[mBJ] matlockite-type SrFCl: computed widest gap near the Fermi level = 7.615 eV, computed gap between filled and empty levels = 7.615 eV
[MS2] Pt2S3Te (P3m1), N substituting for S (site 2 of 3), 1 in 12 (remark: doubtful: it includes the strain energy of another functional's geometry): substitution energy = 3.45 eV
[DFT (LDA)] L12 PtAu₃ (remark: doubtful): density of states within about 0.4 eV of the Fermi level = 0.428 states/eV per atom
[PET-OMAD-S (machine-learned potential)] Mg3Li2Au (P-3m1), neutral Mg vacancy (14-fold site), 36-atom cell, from the pure elements: defect formation energy = 0.65 eV
[DFT-r2SCAN] InGa₂P₃ (P2₁, monoclinic), neutral vacancy on the P sublattice (site 3 of 3), vs. pure elements, 24 atoms/cell: defect formation energy = 3.62 eV
[DFT-PBEsol] (112̄0) wurtzite BP surface, film thickness 8.0 Å: computed band gap = 1.03 eV; vs expt.: bulk BP (F-43m): band gap = 2.1 eV
[PW91] (112̄0) In₂SbBi surface (R3m, rhombohedral), film thickness 4.8 Å: electron affinity = 3.52 eV
[DFT-PBE] CuPt-ordered In2PAs (R3m), (11-20) surface, 6.4 Å film: ionization energy = 5.05 eV
[DFT (LDA)] HfSnO₄ (Cmmm, orthorhombic), neutral vacancy on the Sn sublattice, 24-atom supercell: net spin moment of the cell = 3.998 μB, largest spin moment on one atom = 0.730 μB
[DFT-PBEsol] (112̄0) LaNi₂Si surface (R3̄m, rhombohedral), film thickness 8.0 Å: surface energy = 1.62 J/m2
[DFT-PBEsol] GeSi₂N₄ (Pm, monoclinic), C substitutional on N (site 4 of 8), substitution level 1/16: lattice constant a = 7.781 Å, lattice constant b = 2.986 Å, lattice constant c = 7.810 Å, mean distance from the doped site to its 3 nearest neighbours = 1.824 Å, change in volume per atom = 1.267 %
[rSCAN] Cs2ReCl6 (Fm-3m), S substituting for Cl, 1 in 24 (remark: doubtful): computed widest gap near the Fermi level = 0.792 eV
[PET-OMat-S (machine-learned potential)] rock-salt LaSe (Fm-3m), neutral C interstitial, 32-atom cell, Se-rich: defect formation energy = 2.06 eV
[DFT-PBE] HfZrTi2O8 (C222): volume = 13.0 Å³/atom
[DFT-PBE] HfNbCN (R3m), neutral N vacancy, 28-atom cell, from the pure elements (remark: doubtful: it includes the strain energy of another functional's geometry): defect formation energy = 2.38 eV
[RPBE] In₂GaAsSb₂ (Imm2, orthorhombic): volume = 33.5 Å³/atom
[DFT-r2SCAN] W2SeTe3 (Pm): density of states within about 0.4 eV of the Fermi level = 0.241 states/eV per atom
[PET-MAD-S 1.6 (machine-learned potential)] La₃In (Fm3̄m, cubic) (remark: doubtful: the cell is unstable against strain in DFT): elastic constant C11 = 37.90 GPa, elastic constant C12 = 41.69 GPa, elastic constant C44 = 11.64 GPa
[DFT-PBEsol] Al₄PAsSb₂ (P1, triclinic), neutral vacancy on the P sublattice, 32-atom supercell: mean outward shift of the defect site's first shell of neighbours = -0.380 Å, largest shift of a host atom = 1.348 Å
[DFT-PBE] Ge₃Si₇ (P1, triclinic), neutral interstitial H atom, Ge-rich limit, 30-atom supercell: defect formation energy = 1.55 eV
[DFT-PBE] SnPbSi₆ (R3m, rhombohedral), neutral antisite Si on the Sn sublattice, 32-atom supercell: mean outward shift of the defect site's first shell of neighbours = -0.175 Å, largest shift of a host atom = 0.177 Å
[DFT-r2SCAN] (010) Cd₃SeTe₂ surface (Imm2, orthorhombic), film thickness 13.5 Å: ionization energy = 5.63 eV
[DFT-PBEsol] (100) MoFeGa surface (I4mm, tetragonal), film thickness 5.7 Å (remark: doubtful): mean distance to the nearest neighbour = 2.427 Å, distance between the film's outermost nuclei = 4.481 Å, shortest distance between two atoms = 2.350 Å
[AM05] BiCuSeO (P4/nmm, tetragonal), neutral vacancy on the Bi sublattice, vs. pure elements, 32 atoms/cell (remark: doubtful: it includes the strain energy of another functional's geometry): defect formation energy = 1.34 eV